Simulation summary

1. rutile GeO2 (P42/mnm), +2% biaxial strain in the (110) plane: PET-OMAD-S (machine-learned potential) average volume per atom 9.7 Å^3/atom; vs experimental value: unstrained GeO2 (P42/mnm): volume 9.26 Å³/atom (diffraction)
2. monoclinic TaNb₂Mo₃Al₂ (C2, monoclinic): DFT-PBEsol average volume per atom 15.9 Å^3/atom
3. tetragonal LaAg₂Al₂ (I4/mmm, tetragonal), biaxial ε∥ = +0.75%, (110) plane: DFT-PBEsol average volume per atom 21.0 Å^3/atom
4. hexagonal CoB (P6̄m2, hexagonal): hybrid DFT (HSE06) average volume per atom 8.0 Å^3/atom; vs experimental value: CoB (Pnma): volume 7.86 Å³/atom (diffraction)
5. orthorhombic AlInAsBi (Pmm2, orthorhombic): r2SCAN+SOC average volume per atom 30.1 Å^3/atom
6. PNO2H6 (C2/m): rVV10 average volume per atom 8.8 Å^3/atom; vs experimental value: PNO2H6 (Cmme): volume 8.55 Å³/atom (173 K, diffraction)
7. monoclinic CSi₃ (C2/m, monoclinic): hybrid DFT (HSE06) average volume per atom 14.9 Å^3/atom
8. trigonal Hf₃Pt₂ (P3̄m1, trigonal): rSCAN average volume per atom 20.9 Å^3/atom
9. tetragonal BeNaAgSiSe₄ (I4̄, tetragonal): TM average volume per atom 22.2 Å^3/atom
10. monoclinic Y₃LuCo₄ (Cm, monoclinic): DFT-PBEsol average volume per atom 18.9 Å^3/atom
11. hexagonal ZrSi₂ (P6₄22, hexagonal): DFT-PBEsol average volume per atom 16.3 Å^3/atom; vs experimental value: ZrSi2 (Cmcm): volume 16.79 Å³/atom (diffraction)
12. half-Heusler ZrRuTe, uniaxial strain ∥ [111]: +0.8%: DFT-PBEsol average volume per atom 20.5 Å^3/atom